Calculated properties

1. Zr₄S₅SeTe₂ [Pm], nanosheet, 2 layers: LDA D(E) averaged from about 0.2 eV below to about 0.2 eV above EF 0.155 states/eV per atom
2. zirconium monotelluride (ZrTe) [P4/nmm], nanosheet, 2 layers: vdW-DF3-opt2 cleaving energy 0.63 J/m^2
3. zinc tungstate (ZnWO₄) [P2/c], Ti(W) center, 1 in 4: r2SCAN net spin magnetic moment per cell 2 μB, maximum local spin moment 0.353 μB
4. foordite tin niobate, Zr(Nb) center, 12.5% Zr: optB86b-vdW calculated largest gap near EF 1.538 eV, calculated energy gap between occupied and unoccupied states 0.000 eV [measured: undoped SnNb2O6 (C2/c): band gap 2.3 eV]
5. La2YScO6 [Pm], neutral O vacancy (site 3 of 6), 30-atom cell: r2SCAN average nearest-neighbor outward relaxation at the defect site 0.054 Å, maximum atomic displacement in the host lattice 0.069 Å
6. HfZrCS [P6̄m2]: SOGGA D(E) averaged from about 0.4 eV below to about 0.4 eV above EF 0.216 states/eV per atom
7. magnesium mercury zinc telluride (MgHg₂Zn₂Te₅) [I4̄m2], (100) surface, 6.7 Å film: PBEsol EA 4.01 eV
8. SrPdGa2 [R-3m], (11-20) surface, 10.8 Å film: LDA electron work function 3.90 eV